TaV$_2$ Laves phase in Fd$\bar{3}$m (-4.5% (001) biaxial strain) was studied in DFT (PBEsol), where its density of states within about 0.2 eV of the Fermi level equals 1.040 states/eV per atom, its energy relative to the unstrained cell equals 53.79 meV/atom and its mean in-plane stress, positive in tension equals -14.99 GPa.

Fe$_4$PtNi$_3$ in C2/m was studied in EAM (force field), where its shear modulus (Hill average) equals 49.97 GPa and its Young's modulus (Hill average) equals 135.6 GPa.

Within hybrid DFT (HSE06), Y$_2$HfZrO$_7$ in Cm is found to have a theoretical band gap of 6.00 eV.

WMoO$_6$ in P2$_1$/m (+2% biaxial strain parallel to (001), zero out-of-plane strain) was studied in rev-vdW-DF2, where its mean distance to the nearest neighbour equals 1.792 Å, its shortest distance from W to its first shell of neighbours equals 1.709 Å and its longest distance from W to its first shell of neighbours equals 2.118 Å.

Within MACE-MPA-0 (machine-learned potential), a freestanding sheet of Hf$_3$S$_2$Se$_2$Te$_2$ (both in-plane lattice constants changed by +0.5%) is found to have an energy relative to the unstrained cell of 0.406 meV/atom and a mean in-plane stress, positive in tension of 0.313 N/m.

Within DFT (PBE), Zr$_2$N$_2$O in I4/mmm is found to have an elastic Debye temperature of 391.0 K.

Within DFT (PBEsol), Pb$_4$Sb$_2$O in I4/mmm (remark: doubtful) is found to have a density of states within about 0.2 eV of the Fermi level of 0.141 states/eV per atom.

Within DFT (PBEsol), NbNiSi in F-43m is found to have a density of states within about 0.2 eV of the Fermi level of 0.954 states/eV per atom and a mean Fermi velocity of 3.062 10⁵ m/s.

Within DFT (PBE), scandium nitride (ScN) in P6$_3$/mmc is found to have a mean electron mass of 0.34 m_e.

TaNb in Cmmm was studied in DFT (r2SCAN), where its bulk modulus equals 188 GPa.

SnGeSi$_2$O$_8$ in P3m1 was studied in MACE-MPA-0 (machine-learned potential), where its volume equals 20.7 Å³/atom.

When Ag3Sn (Pmmn) is measured, the band gap is 0 eV (a metal, no gap). Within DFT (r2SCAN), Ag3Sn in I4/mmm is found to have a theoretical band gap of 0.00 eV.

AlB2-type scandium diboride was studied in DFT (PBE), where its density of states within about 0.2 eV of the Fermi level equals 0.311 states/eV per atom and its mean Fermi velocity equals 5.972 10⁵ m/s.

BaSrZr$_2$O$_6$ in Pmm2 (uniaxially strained by -3% along [100]) was studied in HSE06@PBE, where its theoretical smallest direct gap equals 5.591 eV.

Within r2SCAN+D3(BJ), MoReS$_4$ in Pm is found to have a lattice constant a of 5.523 Å, a lattice constant b of 3.149 Å, a lattice constant c of 6.382 Å, a density of 6.410 g/cm³, a mean distance to the nearest neighbour of 2.381 Å and a β of the conventional cell of 106.7 °.

Within MACE-MPA-0 (machine-learned potential), Fe2PtNi in I4/mmm is found to have an energy of formation of -0.16 eV/atom.

Within DFT (PBEsol), TaNbO5 in Pm is found to have a volume of 13.8 Å³/atom.

Within rVV10, PbGeO$_2$ in P4/nmm is found to have a density of 7.231 g/cm³, a mean distance to the nearest neighbour of 2.239 Å, a lattice constant a of 3.868 Å, a lattice constant c of 9.573 Å and a mean distance from the Pb site to its 4 nearest neighbours of 2.317 Å.

tin monosulfide (SnS) in Pnma (uniaxially strained by +1% along [001]) was studied in SevenNet-l3i5 (machine-learned potential) (remark: without LO-TO splitting), where its top optical phonon equals 264 cm-1.

Ge$_3$Si in R3m ([0001]–[11$\bar{2}$0] shear strain: +3.6%) was studied in WC (remark: doubtful: the gap is so narrow that the bands may be crossed or inverted), where its theoretical band gap equals 0.06 eV.

lithium niobite (LiNbO$_2$) (at 1.5 gigapascals) was studied in GW (G₀W₀@PBE), where its theoretical smallest direct gap equals 2.458 eV.

Measurements on PtTe (P63/mmc) find a volume of 19.93 Å³/atom (diffraction). PtTe in P6$_3$/mmc was studied in DFT (PBEsol), where its volume equals 21.4 Å³/atom.

Within DFT (r2SCAN), RbCdI3 in P63mc is found to have an energy of formation of -1.24 eV/atom.

Within DFT (PBE), AgBiAsI in R3m (remark: doubtful: it includes the strain energy of another functional's geometry) is found to have an energy of formation of -0.10 eV/atom.

Within DFT (PBEsol), In$_5$PAs$_4$ in R3m ([11$\bar{2}$0]–[1$\bar{1}$00] shear strain: +2.25%) is found to have an energy relative to the unstrained cell of 1.279 meV/atom and a shear stress of 0.675 GPa.

Sn$_3$Ge$_4$Si$_5$ in P3m1 (-0.5% (0001) biaxial strain) was studied in DFT (PBE), where its theoretical band gap equals 0.00 eV.

Within SevenNet-0 (machine-learned potential), Cu$_6$AlSn in Pmm2 is found to have a shear modulus (Hill average) of 24.43 GPa and a Young's modulus (Hill average) of 68.57 GPa.

Within WC, Zn$_2$HfSnO$_6$ in R3 is found to have a theoretical smallest direct gap of 2.654 eV.

Ge$_2$SbAlTe$_5$ in P3m1 (at 6 gigapascals) was studied in DFT (LDA), where its volume equals 24.4 Å³/atom.

ZrTaCN in P4/mmm was studied in DFT (PBEsol), where its bulk modulus equals 297 GPa.

Within DFT (PBEsol), FeCo$_2$Pt in Pmm2 (uniaxially strained by +2.4% along [010]) is found to have a volume of 12.1 Å³/atom.

ZrGe$_2$O$_6$ in C222 was studied in SevenNet-0 (machine-learned potential), where its lowest optical phonon at the zone centre (negative if imaginary) equals -89.42 cm⁻¹.